First-principles data

Calculations on orthorhombic WRhPt [Imm2] with OFR2 (remark: doubtful: it includes the strain energy of another functional's geometry) yield a formation energy of -0.30 eV/atom. With r²SCAN, we obtain for orthorhombic TiNb5Ni6 [Immm] a formation energy of -0.18 eV/atom. Calculations on monoclinic Ag3TeS3 [P21/m] with PET-OMat-S (machine-learned potential) yield a formation energy of 0.03 eV/atom. Calculations on YbBr2 [Pbcn] with PBEsol yield a formation energy of -2.03 eV/atom. Calculations on monoclinic RbGeH3 [P21/m] with LAK yield a formation energy of -0.23 eV/atom. Calculations on trigonal Rb3RhCl6 [P-3m1] with MS2 (remark: doubtful: it includes the strain energy of another functional's geometry) yield a formation energy of -1.62 eV/atom. Calculations on Pt4SeS3 [Pm-3m] with r²SCAN (remark: doubtful) yield a formation energy of -0.04 eV/atom. With r²SCAN, we obtain for tetragonal Ba2YO3F [P4/nmm] a formation energy of -3.48 eV/atom. Calculations on orthorhombic IrPTe [Pca21] with r²SCAN yield a formation energy of -0.58 eV/atom. Calculations on a 2D sheet of monoclinic Sb6S4Te5 [C2/m] (1L) with MS-B86bl (remark: doubtful: it includes the strain energy of another functional's geometry) yield a formation energy of -0.10 eV/atom. With r²SCAN-L, we obtain for tetragonal CaIrCoSi2 [I-4m2] (remark: doubtful: it includes the strain energy of another functional's geometry) a formation energy of -0.75 eV/atom. Calculations on Hg2NCl [P63/mmc] with PBEsol yield a formation energy of 0.09 eV/atom. With LDA, we obtain for CsRb3Cd2Pb2 [Pm] (remark: doubtful: it includes the strain energy of another functional's geometry) a formation energy of -0.18 eV/atom. Calculations on monoclinic In2Al3As5 [Cm] with r²SCAN yield a formation energy of -0.53 eV/atom. With r²SCAN, we obtain for tetragonal NaAgIn2Te4 [I-42m] a formation energy of -0.53 eV/atom. Calculations on hexagonal Ti2NSb [P63/mmc] with HSE06 (remark: doubtful: it includes the strain energy of another functional's geometry) yield a formation energy of -1.12 eV/atom. With LDA, we obtain for ZrCuGa [F-43m] (remark: doubtful: it includes the strain energy of another functional's geometry) a formation energy of -0.44 eV/atom. Calculations on rhombohedral Ba2SrAg [R3m] with LDA yield a formation energy of 0.03 eV/atom. With HSE06, we obtain for monoclinic SrFeO2Cl [C2/m] (remark: not the ground state) a formation energy of -2.29 eV/atom. With PBEsol, we obtain for trigonal Cd5HgS2Se4 [P3] a formation energy of -0.52 eV/atom. Calculations on demicheleite-(Cl) (BiSCl) with LDA (remark: doubtful: it includes the strain energy of another functional's geometry) yield a formation energy of -0.80 eV/atom. Experiment gives it a formation enthalpy of -208 kJ/mol, or -0.717 eV per atom (give or take 0.023, at 298 K, from decomposition pressures). With r²SCAN, we obtain for TaWReS6 [Cm] (remark: doubtful: it includes the strain energy of another functional's geometry) a formation energy of -0.98 eV/atom. Calculations on cubic Cr4SnS8 [F-43m] with LDA (remark: doubtful: it includes the strain energy of another functional's geometry) yield a formation energy of -0.57 eV/atom. Calculations on tetragonal Pt7ZnSi2 [I4/mmm] with HSE06 (remark: doubtful: it includes the strain energy of another functional's geometry) yield a formation energy of -0.73 eV/atom.